Calculated properties

Co2OF2 (space group I4/mmm)
functional: PBE+U
volume per atom: 19.1 A^3/atom

NbTiPb2O6 (space group P4/mmm)
functional: MACE-MPA-0 (machine-learned potential)
volume per atom: 13.3 A^3/atom

SnSi6C7 (space group R3m), at 4 GPa
functional: GFN1-xTB (tight binding)
directionally averaged hole effective mass (harmonic mean): 1.232 m_0

SnPbSe2 (space group R-3m)
functional: LDA
calculated band gap Eg: 0.00 eV

Li6NBr3 (space group I4/m)
functional: PBEsol+D3(BJ)
directionally averaged hole effective mass (harmonic mean): 1.954 m_0

NiPd2PtSi4 (space group Pm), -1% biaxial strain in the (001) plane
functional: PBE
volume per atom: 14.4 A^3/atom

Nb2AlLiO6 (space group Pmm2), at 8 GPa
functional: PBEsol
electronic DOS in a window of about ±0.2 eV centered on the Fermi energy: 0.396 states/eV per atom

ordered Mg0.25Zn0.75Se (space group P3m1)
functional: GLLB-SC
calculated smallest direct gap: 2.425 eV

GaIn2P3 (space group Imm2), +0.75% uniaxial strain along [100]
functional: PBE+D3
electron band mass: 0.06 m_0

Al2YN3 (space group Cmc2_1)
functional: PBE
electron band mass: 0.60 m_0

B2 FeCo
functional: SevenNet-l3i5 (machine-learned potential)
polycrystalline shear modulus in the Voigt-Reuss-Hill approximation: 35.95 GPa
polycrystalline Young's modulus (Hill): 91.58 GPa
stiffness matrix element C11: 75.96 GPa
stiffness matrix element C12: 63.28 GPa
stiffness matrix element C44: 91.67 GPa
Hill-averaged Poisson ratio: 0.274

TiSiC2 (space group P3m1)
functional: PBEsol
volume per atom: 11.6 A^3/atom

ZnGeO3 (zinc metagermanate) (space group Cm)
functional: r²SCAN
remark: doubtful: it includes the strain energy of another functional's geometry
enthalpy of formation: -1.58 eV atom⁻¹

In12P6BiSb4As (space group Cm)
functional: PBEsol
cell length a: 14.55 Å
b: 13.09 Å
lattice constant c: 7.556 Å
calculated density: 5.471 g/cm^3
average nearest-neighbor distance ⟨dNN⟩: 2.613 Å
∠(a, c) of the conventional cell: 99.99 degrees

PtSnS2Se2 (space group P2/m)
functional: optB88-vdW
directionally averaged hole effective mass (harmonic mean): 0.307 m_0

Hf2PbBaO6 (space group P4/mmm), +1.8% shear strain between [100] and [001]
functional: r²SCAN
remark: doubtful
electron band mass: 0.82 m_0

SrSiSb (space group R3)
functional: PBEsol
calculated density: 4.520 g/cm^3
average nearest-neighbor distance ⟨dNN⟩: 2.760 Å
cell length a: 10.30 Å
lattice constant c: 11.40 Å
Sb-site bond length averaged over the 3 nearest neighbours: 2.891 Å

ordered AgTa0.5Nb0.5O3 (space group R3), +1.5% biaxial strain in the (0001) plane
functional: PBEsol
cell length a: 5.561 Å
lattice constant c: 13.60 Å
calculated density: 8.007 g/cm^3
average nearest-neighbor distance ⟨dNN⟩: 2.020 Å
shortest center-to-vertex distance in the Ag coordination polyhedron: 2.408 Å
longest Ag–X distance (X = first-shell neighbor): 2.418 Å

ordered MnSe0.5Te0.5 (space group P4/mmm)
functional: MS2
remark: not the ground state
volume per atom: 21.9 A^3/atom

NiCo3Mn (space group R3m)
functional: MEAM (force field)
polycrystalline shear modulus in the Voigt-Reuss-Hill approximation: 75.87 GPa
polycrystalline Young's modulus (Hill): 200.5 GPa
stiffness matrix element C11: 305.0 GPa
stiffness matrix element C12: 135.9 GPa
stiffness matrix element C13: 123.2 GPa
stiffness matrix element C33: 308.1 GPa

Ni2AsSb (space group P-6m2)
functional: PBEsol
volume per atom: 15.4 A^3/atom

HfSiGe2 (space group Pm)
functional: LDA
remark: doubtful
volume per atom: 20.0 A^3/atom

Mo2W2TaC5 (space group P3m1), P3m1 order with 20% unlike pairs
functional: PBEsol
cell length a: 2.919 Å
lattice constant c: 14.16 Å
calculated density: 12.72 g/cm^3
average nearest-neighbor distance ⟨dNN⟩: 2.186 Å

MgZrTiO5 (space group Amm2), +1.5% shear strain between [100] and [010]
functional: rigid-ion Morse (force field)
E_strained − E_unstrained: 0.647 meV atom⁻¹
shearing stress: 1.081 GPa

wurtzite beryllium telluride, +1.5% biaxial strain in the (0001) plane
functional: PET-MAD-S 1.6 (machine-learned potential)
E_strained − E_unstrained: 4.096 meV atom⁻¹
mean in-plane stress (negative in compression): 1.874 GPa

CsNbWO6 (space group Imma), +1.5% biaxial strain in the (100) plane
functional: PBEsol
remark: doubtful
longest Cs–X distance (X = first-shell neighbor): 3.802 Å

VMn (space group Pm-3m), -3% biaxial strain in the (001) plane
functional: r²SCAN
volume per atom: 11.2 A^3/atom
measured: unstrained VMn (Pm-3m): volume = 12.19 Å³/atom (diffraction)

ordered Mg0.25Hg0.75S0.5Te0.5 (space group P3m1)
functional: PBE+D3(BJ)
bulk modulus: 49 GPa

YSi2NbO8 (space group I-4)
functional: PBEsol
cell length a: 4.734 Å
lattice constant c: 10.60 Å
calculated density: 5.117 g/cm^3
average nearest-neighbor distance ⟨dNN⟩: 1.740 Å
shortest center-to-vertex distance in the Si coordination polyhedron: 1.657 Å
longest Si–X distance (X = first-shell neighbor): 1.666 Å

ordered GeS0.5Se0.25Te0.25 (space group Pm)
functional: rev-vdW-DF2
cell length a: 4.450 Å
b: 3.866 Å
lattice constant c: 10.95 Å
calculated density: 4.947 g/cm^3
average nearest-neighbor distance ⟨dNN⟩: 2.506 Å
∠(a, c) of the conventional cell: 90.19 degrees

Ru2SiO (space group P-6m2)
functional: PBEsol
calculated density: 8.739 g/cm^3
average nearest-neighbor distance ⟨dNN⟩: 2.296 Å
cell length a: 2.807 Å
lattice constant c: 13.72 Å
Si-site bond length averaged over the 6 nearest neighbours: 2.418 Å

AlGa2ScO6 (space group R3), on the lattice of ScIn2AlO6
functional: PBE
average nearest-neighbor distance ⟨dNN⟩: 1.961 Å
Ga-site bond length averaged over the 6 nearest neighbours: 2.116 Å